Computed values

CaCuAg in Imma by r²SCAN => electron mean free path at 300 K 8.371 nm
SnTe in Pnma, -3% biaxial strain in the (100) plane by HSE => calculated band gap E_g 0.0 eV; vs expt.: unstrained SnTe (Fm-3m): band gap 0.2 eV
YAu2In2 in I4/mmm by r²SCAN => (ρλ)_c 19.41 10⁻¹⁶ Ω m²
orthorhombic TiSe2 in Pbcn, No. 60, -2.4% biaxial strain in the (001) plane, other dimensions held by GGA-PBEsol (remark: without LO-TO splitting) => highest optical phonon frequency at Γ 335 cm^-1
RbCdYBrCl5 in P1 by r²SCAN => atomic volume 34 Å³ per atom
rhombohedral Zr2Mo2C3 in R-3m, No. 166 by PET-OMat-S (machine-learned potential) => Hill-averaged shear modulus G_H 106.7 GPa, E_Hill 276.7 GPa, C11 399.6 GPa, C12 137.2 GPa, C13 148.9 GPa, C33 366.9 GPa
TaIrGe in F-43m by GGA-PBEsol => K_0 217 GPa
orthorhombic BaSrLa2Pt8 in Immm, No. 71 by r²SCAN => atomic volume 24 Å³ per atom
2H-SnS2 by PET-OMat-S+D3(BJ) (machine-learned potential) => atomic volume 23 Å³ per atom
tetragonal K2MgSiS4 in I-42m, No. 121 by r2SCAN+D3(BJ)-ATM => CBM effective mass 0.59 m_e
monoclinic Sr2SnO2S2 in C2/m, No. 12 by r2SCAN+D3(BJ)-ATM => mean electronic dielectric constant ε_∞ 4.688, n_avg (long-wavelength limit, mean over directions) 2.165
rhombohedral SnGeSSe in R3m, No. 160 by SCAN => calculated direct band gap 0.442 eV
RuNiMgGa in F-43m by HSE => K_0 160 GPa
Ag2CdSiS4 in Pmn21 by HSE => calculated direct band gap 2.247 eV; vs expt.: band gap 2.56 eV (powder, diffuse reflectance)
SbNSe in P21/c by PBEsol+D3 (remark: doubtful: the cell isn't fully relaxed) => atomic volume 28 Å³ per atom
hexagonal Re2Se3Te in P-6m2, No. 187 by rVV10 => atomic volume 23 Å³ per atom
trigonal Al5InAs6 in P-31m, No. 162, -2% uniaxial strain along [1-100] by r²SCAN => average transverse strain 0.641 %
trigonal AcScTeO6 in P312, No. 149, -2% uniaxial strain along [0001] by revTPSS => atomic volume 15 Å³ per atom
moganite (SiO2) by HISS => calculated direct band gap 9.074 eV; vs expt.: SiO2 (P42/mnm): optical gap 8.75 eV (single crystal, 290 K, optical absorption threshold)
orthorhombic LaNi2Si in Pmmn, No. 59 by HSE (remark: without LO-TO splitting) => highest optical phonon frequency at Γ 349 cm^-1
cubic AuCuZnAl in F-43m, No. 216 by PET-OMat-S (machine-learned potential) => lowest optical phonon frequency at Γ (imaginary shown as negative) 95.23 cm^-1
AuSiAs in R3m by PBEsol+D3 => calculated direct band gap 1.062 eV
orthorhombic SiS2 in Pna2_1, No. 33, +1.5% biaxial strain in the (001) plane by r²SCAN => atomic volume 23 Å³ per atom; vs expt.: unstrained SiS2 (I-42d): volume 21.34 Å³/atom (diffraction)
tetragonal K3H2F in I4/mmm, No. 139 by r²SCAN (remark: without LO-TO splitting) => highest optical phonon frequency at Γ 742 cm^-1
Mo2O3 in R-3c by vdW-DF2 => calculated band gap E_g 0.0 eV
rhombohedral Pd3Co2CuIn6 in R-3, No. 148 by HSE => calculated band gap E_g 0.0 eV
Zn2SSe in P3m1 by r²SCAN => atomic volume 21 Å³ per atom
triclinic Zn4AlGa3P4O4 in P1, No. 1 by GGA-PBEsol => CBM effective mass 0.16 m_e
orthorhombic Pd2B in Pnnm, No. 58, -3.6% biaxial strain in the (100) plane, other dimensions held by r²SCAN => density of states within about 0.2 eV of the Fermi energy 0.232 states/eV per atom, elastic strain energy 44.83 meV per atom, half-trace of the in-plane stress tensor (compression negative) -17.23 GPa
orthorhombic ZrAgPdAu in Pmmm, No. 47 by DFT-LDA => calculated band gap E_g 0.0 eV
tetragonal CuAlCl4 in I-4, No. 82 by DFT-LDA => atomic volume 22 Å³ per atom; vs expt.: CuAlCl4 (Pna21): volume 25.06 Å³/atom (293 K, diffraction)
hexagonal NaBeBi in P6_3/mmc, No. 194 by BEEF-vdW => θ_D from the mean sound velocity 216.1 K